Calculated properties

formula  symmetry  system  measured  method  average volume per atom [A^3/atom]
Sn₆In₂AgAu  #5  -  -  PBE  26.7
AlGa₅N₅P  #156  8 GPa  -  PBEsol  11.9
face-centered cubic Ag  -  +2.4% axial strain in the [110] direction  unstrained Ag (Fm-3m): volume = 17.05 Å³/atom (293 K, diffraction)  EAM (force field)  17.2
TiZrC  #160  -  -  PBE  15.2
SnZrBa₂O₆  #123  -0.5% axial strain in the [100] direction  -  PBEsol  14.3
BaBrI  #216  8 GPa  -  r2SCAN  35.5
TiO₂-B  -  +1% axial strain in the [010] direction  unstrained TiO2 (P42/mnm): volume = 10.41 Å³/atom (diffraction)  GFN1-xTB (tight binding)  10.6
NiAs-type SnIr  #194  -  volume = 19.05 Å³/atom (diffraction)  PBE  20.1
Ni₃PtCo₂Fe₂  #25  -  -  SevenNet-0 (machine-learned potential)  11.7
SnPb₆Se₇  #139  +1% axial strain in the [001] direction  -  MACE-MPA-0 (machine-learned potential)  30.1
Sn₅Li₁₃  #164  -0.8% axial strain in the [1-100] direction  unstrained Sn5Li13 (P-3m1): volume = 18.20 Å³/atom (diffraction)  PET-OMAD-S (machine-learned potential)  17.4
Nb4CN3  Pm-3m  -  -  r2SCAN  10.9